Simulation summary

r²SCAN gives a neutral Mn vacancy in monoclinic MnCoSb6 (manganese cobalt antimonide) (space group No. 12) (32-atom supercell, referenced to the pure elements) (remark: doubtful: it includes the strain energy of another functional's geometry) a formation energy of 1.25 eV.
GGA-PBEsol predicts that a thin film exposing the (010) face of HfWO4 (hafnium tungsten oxide) (thickness ≈ 10 Å, indexed as {110} in the underlying tetragonal cell, S substituted for the outermost O) has a work function of 4.23 eV.
r²SCAN gives a two-dimensional structure of 2H-WTe2 (1-layer) an electron affinity of 3.60 eV.
rev-vdW-DF2 gives a neutral P-on-Au antisite (3-fold site) in orthorhombic Au2PbP2 (gold lead phosphide) (space group No. 63) (supercell of 30 atoms) a density of states within about 0.4 eV of the Fermi level of 0.314 states/eV per atom.
GGA-PBE gives Al substituting for Si (site 2 of 2) in Ge3Si3N8 (space group C2) (1 in 6) a lattice constant a of 9.471 Å, a lattice constant b of 6.755 Å, a lattice constant c of 6.636 Å, a mean distance from the doped site to its 4 nearest neighbours of 1.891 Å and a change in volume per atom of 1.567 %.
GGA-PBE predicts that a (10-10)-oriented surface of trigonal PtSeTe (space group No. 164) (6.8 Å thick film) has a calculated band gap of 0.00 eV.
MACE-MPA-0 (machine-learned potential) gives orthorhombic Mo2WO9 (molybdenum tungsten oxide) (space group No. 65) (remark: doubtful: the cell and its end members may not have kept one structure) an energy of mixing from WO3 and MoO3 in the P6/mmm structure of -1.956 meV/atom.
GGA-PBE gives a (110)-oriented surface of tetragonal Sr2SnBiP2 (strontium tin bismuth phosphide) (space group No. 99) (6.3 Å thick film) a mean distance to the nearest neighbour of 2.693 Å, a distance between the film's outermost nuclei of 3.764 Å and a shortest distance between two atoms of 2.500 Å.
GGA-PBEsol predicts that orthorhombic NbW2Mo3 intermetallic (space group No. 38) has a density of states within about 0.2 eV of the Fermi level of 0.479 states/eV per atom.
GGA-PBEsol gives a (100)-oriented surface of orthorhombic Si3C2Ge (space group No. 44) (9.6 Å thick film) an ionization potential of 5.32 eV.
GGA-PBE predicts that In replacing Zn in rhombohedral HgZnTe2 (mercury zinc telluride) (space group No. 160) (site fraction 1/7) (remark: doubtful) has a substitution energy of 0.46 eV.
GGA-PBE predicts that Pb substituting for Ga in β-GaAlO3 (space group C2/m) (16.7% Pb) has a lattice constant a of 12.32 Å, a lattice constant b of 3.036 Å, a lattice constant c of 5.918 Å, a mean distance from the doped site to its 4 nearest neighbours of 2.155 Å and a change in volume per atom of 4.893 %.
r²SCAN predicts that tetragonal MgSb2O6 (space group No. 136) (remark: doubtful) has a shear modulus (Hill average) of 107.3 GPa, a Young's modulus (Hill average) of 270.2 GPa, an elastic constant C12 of 155.5 GPa, a Poisson's ratio (Hill average) of 0.260, a longitudinal speed of sound in a polycrystal of 7.428 km/s and a transverse speed of sound in a polycrystal of 4.233 km/s.
r²SCAN+D3(BJ) gives a (110)-oriented surface of chalcopyrite CuInS2 (space group No. 122) (7.9 Å thick film) (remark: doubtful: it includes the strain energy of another functional's geometry) a surface energy of 0.66 J/m2.
GGA-PBEsol predicts that a neutral Zn vacancy in tetragonal Zn4SnSiO8 (space group No. 82) (supercell of 28 atoms) has a calculated widest gap near the Fermi level of 1.795 eV and a calculated gap between filled and empty levels of 0.000 eV.
SevenNet-0 (machine-learned potential) predicts that the (110) surface of B2 NiMn (space group Pm-3m) (8.1 Å film) has a surface energy of 1.48 J/m2.
GGA-PBE predicts that monoclinic Si8O15N (space group No. 5) has a lattice constant a of 10.09 Å, a lattice constant b of 10.04 Å and a lattice constant c of 8.985 Å.
Experimentally, bulk HfS2 (1T octahedral layered, P-3m1) has a band gap of 1.96 eV. HSE06@PBE predicts that a two-dimensional structure of 1T-HfS2 (3-layer stack) has a calculated band gap of 2.01 eV.
GGA-PBE gives a (001)-oriented surface of orthorhombic WMo intermetallic (space group No. 74) (9.0 Å thick film) (remark: doubtful) a density of states within about 0.2 eV of the Fermi level of 0.874 states/eV per atom.
GGA-PBEsol predicts that monoclinic Sr4Ca4Sn3Ge (strontium calcium tin germanide) (space group No. 6) has a mean distance from Sn to its 9 nearest neighbours of 3.393 Å and a mean distance from Ge to its 9 nearest neighbours of 3.340 Å.
GGA-PBE predicts that a (110)-oriented surface of B2 NiAl (space group No. 221) (4.0 Å thick film) has a density of states within about 0.2 eV of the Fermi level of 0.750 states/eV per atom.
GGA-PBEsol predicts that a neutral Zr vacancy in rock-salt ZrP (supercell of 32 atoms) has a density of states within about 0.4 eV of the Fermi level of 0.432 states/eV per atom.
PET-OMat-S (machine-learned potential) gives a (010)-oriented surface of orthorhombic TiSi (titanium silicide) (space group No. 65) (4.1 Å thick film) a surface energy of 1.03 J/m2.
GGA-PBE gives hexagonal MoCrC2 (molybdenum chromium carbide) (space group No. 194) a density of states within about 0.4 eV of the Fermi level of 0.377 states/eV per atom.